{"formula": "Al6Y3In2ScN12", "sg": "P31m, trigonal", "xc": "SCAN", "remark": "doubtful: it includes the strain energy of another functional's geometry", "formation energy from the elements [eV atom⁻¹]": -1.26}
{"formula": "LiCs2SbI4Br2", "sg": "Pm, monoclinic", "xc": "PBEsol", "remark": "doubtful: it includes the strain energy of another functional's geometry", "formation energy from the elements [eV atom⁻¹]": -1.24}
{"formula": "Ga6P3Sb2As", "sg": "C2, monoclinic", "xc": "revPBE", "remark": "doubtful: it includes the strain energy of another functional's geometry", "formation energy from the elements [eV atom⁻¹]": -0.27}
{"formula": "AlInPAs", "sg": "R3m, rhombohedral", "xc": "PET-OMat-S+D3(BJ) (machine-learned potential)", "formation energy from the elements [eV atom⁻¹]": -0.29}
{"formula": "As2S3", "sg": "P-1", "xc": "LDA", "remark": "doubtful: it includes the strain energy of another functional's geometry", "formation energy from the elements [eV atom⁻¹]": -0.17, "measured": "As2S3 (phase not stated): formation enthalpy -20 kcal/mol (298 K)"}
{"formula": "GaAuS2", "sg": "R3m, rhombohedral", "xc": "PBEsol+D3(BJ)", "remark": "doubtful: it includes the strain energy of another functional's geometry", "formation energy from the elements [eV atom⁻¹]": -0.29}
{"formula": "Al4WTi", "sg": "Amm2, orthorhombic", "xc": "PET-OMat-S (machine-learned potential)", "formation energy from the elements [eV atom⁻¹]": -0.21}
{"formula": "corundum-type Ti2O3", "xc": "BLYP", "remark": "doubtful: it includes the strain energy of another functional's geometry", "formation energy from the elements [eV atom⁻¹]": -3.16, "measured": "formation enthalpy -1521 kJ/mol (298 K, Kubaschewski thermochemical tables)"}
{"formula": "Sn6Ge8Si5C", "sg": "Pm", "xc": "SevenNet-0 (machine-learned potential)", "formation energy from the elements [eV atom⁻¹]": 0.21}
{"formula": "rock-salt ScN", "sg": "Fm-3m, cubic", "xc": "PBE", "remark": "doubtful: it includes the strain energy of another functional's geometry", "formation energy from the elements [eV atom⁻¹]": -1.93, "measured": "formation enthalpy -313.8 kJ/mol (cubic, 298 K)"}
{"formula": "Ga2ZrHf5N2", "sg": "Cm, monoclinic", "xc": "PBEsol", "formation energy from the elements [eV atom⁻¹]": -1.16}
{"formula": "BaFe2Al9", "sg": "P6/mmm", "xc": "PET-OMat-S (machine-learned potential)", "formation energy from the elements [eV atom⁻¹]": -0.32}
{"formula": "GaIn3Sb4", "sg": "P-43m, cubic", "xc": "r2SCAN", "formation energy from the elements [eV atom⁻¹]": -0.23}
{"formula": "WTaSe4", "sg": "Cm, monoclinic", "case": "freestanding sheet, 1 layer", "xc": "PBE", "remark": "doubtful: it includes the strain energy of another functional's geometry", "formation energy from the elements [eV atom⁻¹]": -0.67}
{"formula": "MoW2Si6", "sg": "C2/m, monoclinic", "xc": "PET-MAD-S 1.6 (machine-learned potential)", "formation energy from the elements [eV atom⁻¹]": -0.36}
{"formula": "Ga6TaY", "sg": "I4mm, tetragonal", "xc": "PET-MAD-S 1.6 (machine-learned potential)", "remark": "doubtful: it relaxed to a cell whose proportions differ from the given one's by over 8%", "formation energy from the elements [eV atom⁻¹]": -0.32}